Computed values

We ran PBE+D3(BJ) on Sb2Te3 (space group R-3m) and found that its atomic volume is 31.5 Å³ per atom. In the lab, Sb2Te3 (R-3m) shows a volume of 31.97 Å³/atom (302 K, diffraction).
When ordered Mg0.5Zn0.5O (space group Ama2) is calculated with HSE06@PBE, the calculated smallest direct gap is 3.550 eV. Experiment gives Mg0.5Zn0.5O (alloy, P63mc) a band gap of 4.5 eV (film).
We ran PET-OMat-S (machine-learned potential) on HfFe5Sn2Ge2 (space group Cm) and found that its atomic volume is 16.1 Å³ per atom.
We ran DFT (PBEsol) on NbIr3 (space group Pm-3m) (at 7.5 GPa) and found that its lattice parameter a is 3.854 Å, its density ρ is 19.43 g/cc, its average nearest-neighbour interatomic distance is 2.725 Å and its average nearest-neighbor distance at the 12-coordinate Ir site is 2.725 Å. In experiments on NbIr3 (L12, Pm-3m) at ambient pressure, the density is 18.8 g/cm³. In experiments on NbIr3 (Pm-3m) at ambient pressure, a = 3.89 Å (diffraction).